| formula | symmetry | case | theory | remark | result | experiment |
|---|---|---|---|---|---|---|
| B2NP | R3m | +0.8% biaxial strain in the (11-20) plane | DFT-PBEsol | without LO-TO splitting | highest phonon wavenumber at q = 0 (without LO–TO splitting) 966 1/cm | - |
| trigonal Co₂FeSi₆ | P-3m1 | - | SevenNet-l3i5 (machine-learned potential) | - | average volume per atom 12.9 Å^3/atom | - |
| PtSSe | - | atomically thin sheet | DFT-PBEsol | - | calculated Eg^dir 1.660 eV | - |
| rhombohedral Sn₃Hf₃N₈ | R-3m | +2% biaxial (11-20) strain at constant perpendicular cell length | DFT-PBEsol | - | avg. NN distance rNN 2.146 angstrom; smallest first-neighbour distance of hafnium 2.193 angstrom; maximum distance from Hf to its first-shell neighbors 2.206 angstrom | - |
| t-ZrO₂ | - | - | DFT-PBE | - | elastic constant C44 11.98 GPa; Poisson's ratio νH in the Hill approximation 0.361 | Poisson's ratio 0.32 (tetragonal, ceramic) |
| orthorhombic ordered WS₁.₅Se₀.₅ | Pmc2₁ | - | PET-OMAD-S+D3(BJ) (machine-learned potential) | - | total energy with respect to the Pmn21-ordered phase -1.132 meV/atom | - |
| monoclinic LaKC₂O₆ | Cm | (001) biaxial strain, ε = +1.5% | AM05 | - | calculated Eg^dir 4.004 eV | - |
| rutile GeO2 | P42/mnm | - | DFT-PBEsol | - | average volume per atom 9.7 Å^3/atom | volume 9.22 Å³/atom (diffraction) |
| ScGaS2Se | P2/m | - | PET-OMat-S (machine-learned potential) | - | average volume per atom 22.7 Å^3/atom | - |
| hexagonal ScN | P6₃/mmc | - | DFT-PBE | - | mass per unit volume 4.110 g/cc; avg. NN distance rNN 2.286 angstrom; lattice parameter a 3.155 angstrom; unit-cell parameter c 5.527 angstrom; min. NN distance for Sc 2.286 angstrom | ScN (cubic, Fm-3m): density 4.21 g/cm³ (theoretical density) |
| orthorhombic PbGeH₈ | Amm2 | - | DFT (r2SCAN) | doubtful: it includes the strain energy of another functional's geometry | E_f 0.27 eV atom⁻¹ | - |
| cubic ZrHfPb₂O₆ | Fm-3m | - | DFT-PBE | - | effective mass of electrons 0.26 m_e | - |
| monoclinic Co₅Mg₃O₈ | Pm | - | DFT-PBE | not the ground state | maximum spin magnetic moment on a single atom 2.623 Bohr magnetons | - |
| tetragonal CrTiCa₂O₆ | P4/mmm | - | SevenNet-0 (machine-learned potential) | - | average volume per atom 11.4 Å^3/atom | - |
| monoclinic Al₆N₅Sb | Cm | - | revTPSS | doubtful: it includes the strain energy of another functional's geometry | E_f -0.94 eV atom⁻¹ | - |
| Mo₂WTaSe₈ | - | atomically thin sheet | DFT-PBEsol | - | density of electronic states g(E) within roughly 0.2 eV on either side of the Fermi level 0.484 states/eV per atom | - |
| C15 W₂Hf | - | - | DFT (r2SCAN) | - | average volume per atom 18.2 Å^3/atom | volume 18.23 Å³/atom (diffraction) |
| monoclinic Nb₂VTaO₁₀ | Cm | - | rSCAN | doubtful: the cells may differ in a second way, such as a distortion that only some of them made, so their differences needn't come from the stated change | calculated Eg^dir 1.532 eV | - |
| hexagonal YLaH₆O₆ | P-6 | (0001) biaxial strain, ε = +2.4% | MS2 | - | average volume per atom 9.6 Å^3/atom | - |
| trigonal Zn₆HgCdS₈ | P3m1 | - | PBE+D3(BJ) | - | effective mass of electrons 0.17 m_e | - |
| CoNi5O6 | P-3m1 | - | DFT-PBEsol | - | average volume per atom 8.8 Å^3/atom | - |
| tetragonal CrZrNbN₃ | I4mm | - | DFT (r2SCAN) | not the ground state; doubtful: it includes the strain energy of another functional's geometry | E_f -1.23 eV atom⁻¹ | - |
| monoclinic Co₃Li₄OF₈ | Cm | - | DFT (r2SCAN) | - | lattice parameter a 9.600 angstrom; b 2.821 angstrom; unit-cell parameter c 11.29 angstrom; mass per unit volume 4.133 g/cc; avg. NN distance rNN 1.991 angstrom; β angle of the conventional unit cell 101.7 ° | - |
| trigonal Ga₂InP₃ | P3m1 | -3% strain along the [0001] axis, no transverse cell relaxation | DFT-PBEsol | - | avg. NN distance rNN 2.350 angstrom; smallest first-neighbour distance of indium 2.459 angstrom; maximum distance from In to its first-shell neighbors 2.494 angstrom | - |